Computed values

crystal & space group & case & method & remark & result & experiment \\
\hline
TiAl3-type Pd3In & I4/mmm & Ti substituting for Pd (site 2 of 2), 1 in 24 & PET-OMat-S (machine-learned potential) & - & energy of substitution -0.6 eV & - \\
NiCr2S4 & C2/m & (001)-oriented surface, 5.1 Å thick film & r²SCAN & doubtful & specific surface energy 1.5 J/m² & - \\
orthorhombic CsMnO4 & Pnma & (001)-oriented surface, 7.9 Å thick film & HSE06 & - & ionization energy 8.3 eV & - \\
Sr2CaPd4Sb3 & P-4m2 & neutral Sb vacancy (5-fold site), 30-atom cell, from the pure elements & r²SCAN & - & formation energy E_f 2.6 eV & - \\
ZrCuSn & P63mc & - & MACE-MPA-0 (machine-learned potential) & - & stiffness matrix element C44 90.11 GPa; polycrystalline Poisson's ratio ν (Hill average) 0.252; longitudinal wave velocity of the polycrystalline aggregate 5.135 km s⁻¹; speed of sound (shear waves, polycrystal) 2.958 km s⁻¹; Debye temperature from elastic constants 366.5 K & - \\
MgPbF6 & R-3 & Bi-on-Pb substitution (Bi_Pb), substituted fraction x = 1/4 & PBEsol & - & net μ_spin per cell 1 μ_B; maximum local spin moment 0.179 μ_B & - \\
Mo2GaC MAX phase & - & vanadium-on-Mo substitution, substituted fraction x = 1/16 & PBEsol & - & density of states within about 0.4 eV of the Fermi energy 0.590 states/eV per atom & - \\
LaNbMnGe2 & I-4m2 & - & r²SCAN & - & density of states within about 0.2 eV of the Fermi energy 0.533 states/eV per atom; spin polarisation in the vicinity of the Fermi level 18.89 %; maximum local spin moment 3.393 μ_B & - \\
PtTe & R-3m & Na-on-Pt substitution (Na_Pt), substituted fraction x = 1/14 & rVV10 & - & density of states within about 0.4 eV of the Fermi energy 0.548 states/eV per atom & - \\
Na2CN2 & C2/m & (010)-oriented surface, 14.8 Å thick film & LDA & doubtful: it includes the strain energy of another functional's geometry & specific surface energy 0.4 J/m² & - \\
Co3Ga & I4/mmm & (100)-oriented surface, 5.4 Å thick film & r²SCAN & - & vacuum work function 4.3 eV & - \\
Zr3Co2PdAl3 & P-62m & (10-10) surface, 12.0 Å film & HSE06 & - & vacuum work function 3.8 eV & - \\
SnI2O6F2 & P21 & - & HISS & - & calculated bandgap 5.8 eV & band gap 4.08 eV \\
Sc8C2N3 & C2/m & (110)-oriented surface, 5.5 Å thick film & r²SCAN & - & vacuum work function 3.1 eV & - \\
FePt2 & I4/mmm & (001)-oriented surface, 11.3 Å thick film & PBEsol & - & vacuum work function 5.3 eV & - \\
Y4PtIn3 & - & (110) slab, with a thickness of about 10 Å, orientation given in the ordered crystal's own axes & r²SCAN & - & density of states within about 0.2 eV of the Fermi energy 0.634 states/eV per atom & - \\
Sr6Pt2Au & P-31m & (11-20)-oriented surface, 3.7 Å thick film & r²SCAN & - & specific surface energy 0.7 J/m² & - \\
Zr4RhCu3 & R-3m & Pt-on-Rh substitution (Pt_Rh), substituted fraction x = 1/4 & optB88-vdW & doubtful: it includes the strain energy of another functional's geometry & energy of substitution -0.4 eV & - \\
MgCu2SiSe4 & I-42m & (100) surface, 14.2 Å film & GAM & doubtful: it includes the strain energy of another functional's geometry & specific surface energy 0.6 J/m² & - \\
CaMg2Cu4 & I4/mcm & (100) surface, 7.7 Å film & HISS & - & vacuum work function 3.9 eV & - \\
MgIn2SeSTe2 & P1 & - & PBE0-1/3 & - & G_H 15.11 GPa; Hill Young's modulus E_H 38.45 GPa; maximum phonon frequency at Γ (simulation cell) 320.2 cm^-1; MgIn2Se2Te2–MgIn2S2Te2 mixing energy (C2 endmembers as reference) 0.223 meV/atom; polycrystalline Poisson's ratio ν (Hill average) 0.272; longitudinal wave velocity of the polycrystalline aggregate 3.216 km s⁻¹ & - \\
Cr4NiGaS8 & F-43m & neutral antisite Ni on the Cr sublattice (Ni_Cr), 28-atom supercell & PBEsol & - & density of states within about 0.4 eV of the Fermi energy 0.494 states/eV per atom; spin polarisation in the vicinity of the Fermi level 40.34 %; net μ_spin per cell 18.69 μ_B; maximum local spin moment 2.601 μ_B & - \\
LuAu4 & I4/m & (100)-oriented surface, 9.9 Å thick film & LDA & - & vacuum work function 5.0 eV & - \\
CaY3In8 & R3m & - & r²SCAN & - & atomic volume 25 Å³ per atom & - \\